Simulation summary

At the PBEsol+U level, CGeO₄ (F4̄3m) shows an electron effective mass of 0.62 m_e.

At the DFT-PBEsol level, PtSnTe₄ (P3̄m1) (remark: doubtful: it includes the strain energy of another functional's geometry) shows a formation energy of -0.24 eV per atom.

At the DFT (LDA) level, rutile F₂Mg (P4₂/mnm) shows a calculated band gap of 7.06 eV. In the lab, it shows a band gap of 12.4 eV (reflectance).

According to rev-vdW-DF2, Cu2SSe (P3m1) (-0.5% uniaxial strain along [11-20]) has a lattice parameter a of 3.879 angstrom, a cell parameter along the c axis of 17.00 angstrom, a crystallographic density D_x of 5.377 g/cm3, an average distance from each atom to its closest neighbor of 2.290 angstrom, a shortest center-to-vertex distance in the Se coordination polyhedron of 2.277 angstrom and a longest center-to-vertex distance in the Se coordination polyhedron of 2.413 angstrom.

At the rVV10 level, Sc2Ge2Te5 (P-3m1) shows an incompressibility of 36 GPa.

According to rev-vdW-DF2, CGe₂Si (P3m1) has a formation energy of 0.56 eV per atom.

At the DFT-r2SCAN level, CdSe₂Sn (P6̄m2) shows an electronic DOS in a window of about ±0.2 eV centered on the Fermi energy of 0.196 states/eV per atom.

At the PET-OMat-S (machine-learned potential) level, InAuSb2 (P3m1) shows an incompressibility of 43 GPa.